Calculated properties

When Zn4SSe2Te [P3m1] is calculated with DFT (r2SCAN), the computed minimum vertical band gap is 0.887 eV. We ran GW (G₀W₀@PBE) on ZnTe (zinc telluride) (under biaxial strain of +2% in the (001) plane) and found that its computed minimum vertical band gap is 1.745 eV. Experimentally, unstrained ZnTe (cubic, F-43m) has a band gap of 2.25 eV (300 K). We ran LAK on Y6InGaN8 [C2/m] and found that its computed minimum vertical band gap is 1.506 eV. We ran DFT (PBEsol) on Ba2ZrPbO6 [P4/mmm] and found that its computed minimum vertical band gap is 1.854 eV. We ran PW91 on Cd4HgS5 [P3m1] (P3m1 atomic arrangement with 20% mixed pairs) and found that its computed minimum vertical band gap is 0.562 eV. We ran hybrid DFT (HSE06) on Zn2SeS [P-4m2] (under biaxial strain of +2% in the (001) plane) and found that its computed minimum vertical band gap is 2.477 eV. We ran revPBE on Sr3Hf2PbO9 [P-3m1] and found that its computed minimum vertical band gap is 2.610 eV. We ran WC on AlGaPAs [Pmm2] and found that its computed minimum vertical band gap is 1.333 eV. When rhombohedral β-CuCNS is calculated with DFT (PBEsol), the computed minimum vertical band gap is 2.418 eV. In experiments on CuCNS (rhombohedral beta-CuCNS, R3m), the smallest direct gap is 3.84 eV (film, UV-vis absorption). When GeSi4C5 [R3m] (same cell size and shape as PbSi4C5) is calculated with SCAN, the computed minimum vertical band gap is 3.074 eV. We ran DFT-LDA on NaCuHfN2 [P-4m2] and found that its computed minimum vertical band gap is 0.917 eV. When Li2HfWSe6 [R3] is calculated with HSE06@PBE, the computed minimum vertical band gap is 0.968 eV. We ran HSE06@PBE on ilmenite-type zinc metagermanate and found that its computed minimum vertical band gap is 4.475 eV. When WMoS4 [Pm] (under biaxial strain of -1% in the (001) plane) is calculated with GW (G₀W₀@PBE), the computed minimum vertical band gap is 1.952 eV. Experiment gives unstrained Mo0.5W0.5S2 (alloy, 2H, P63/mmc) a smallest direct gap of 1.94 eV (80 K, reflectance spectroscopy). When BeSO4 (beryllium sulfate) [F-43m] is calculated with hybrid DFT (HSE06), the computed minimum vertical band gap is 7.845 eV. When In3Ga2AlN6 [Cm] is calculated with HSE03, the computed minimum vertical band gap is 1.601 eV. We ran revTPSS on Cu2CdSnO4 [C2/m] (under biaxial strain of +1.5% in the (001) plane) (remark: doubtful: the gap is so narrow that the bands may be crossed or inverted) and found that its computed minimum vertical band gap is 0.305 eV. When Pb2ZrTiO6 (PZT 50/50) [P4mm] is calculated with DFT (PBEsol), the computed minimum vertical band gap is 2.023 eV. When SnMgO2 [Imma] (under biaxial strain of +3% in the (001) plane) is calculated with hybrid DFT (HSE06), the computed minimum vertical band gap is 2.592 eV. When Al3Ta3N8 [P-6] (at 15 gigapascals) is calculated with HSE06@PBE, the computed minimum vertical band gap is 2.951 eV. When zincblende cadmium sulfide (+1.5% uniaxial deformation along [111]) is calculated with DFT (r2SCAN), the computed minimum vertical band gap is 1.298 eV. As measured, unstrained CdS (sphalerite, F-43m) has a band gap of 2.42 eV (298 K). When GeSi2O6 [C2] is calculated with HSE06@PBE, the computed minimum vertical band gap is 6.852 eV. We ran DFT-LDA on alpha-tungsten trioxide [P4/nmm] and found that its computed minimum vertical band gap is 0.551 eV. Measurements on WO3 (P21/c) find a smallest direct gap of 3.5 eV (direct optical gap, photoelectrochemical). We ran HSE06@PBE on Rb2AgSbO4 [P2_1/m] (same cell size and shape as Rb2AgAsO4) and found that its computed minimum vertical band gap is 2.389 eV. We ran HSE06@PBE on SnSi11 [C2] and found that its computed minimum vertical band gap is 1.186 eV. We ran DFT-LDA on Sn3GeO8 [C2/m] (+4.5% biaxial strain in (010), no Poisson relaxation) (remark: doubtful: the gap is so narrow that the bands may be crossed or inverted) and found that its computed minimum vertical band gap is 0.052 eV. We ran HSE06@PBE on HfSiC2 [R3m] (under biaxial strain of +2.25% in the (0001) plane) and found that its computed minimum vertical band gap is 2.244 eV. We ran GW (G₀W₀@PBE) on LiNO3 (lithium nitrate) [R3m] and found that its computed minimum vertical band gap is 6.764 eV. We ran GW (G₀W₀@PBE) on B2 cesium iodide and found that its computed minimum vertical band gap is 5.898 eV. Experimentally, it has a band gap of 6.3 eV (B2 (CsCl-type)). When BaSnN2C2S2Cl2 [Pm] (under biaxial strain of -1.6% in the (001) plane) is calculated with HSE06@PBE (remark: doubtful: the step to a band edge, which was taken from another method's bands, may not hold here), the computed minimum vertical band gap is 3.666 eV. When RbNaSe [Cmcm] is calculated with WC, the computed minimum vertical band gap is 1.262 eV. When TlO4Cl [F-43m] (under biaxial strain of +2.25% in the (110) plane) is calculated with DFT (r2SCAN), the computed minimum vertical band gap is 5.010 eV.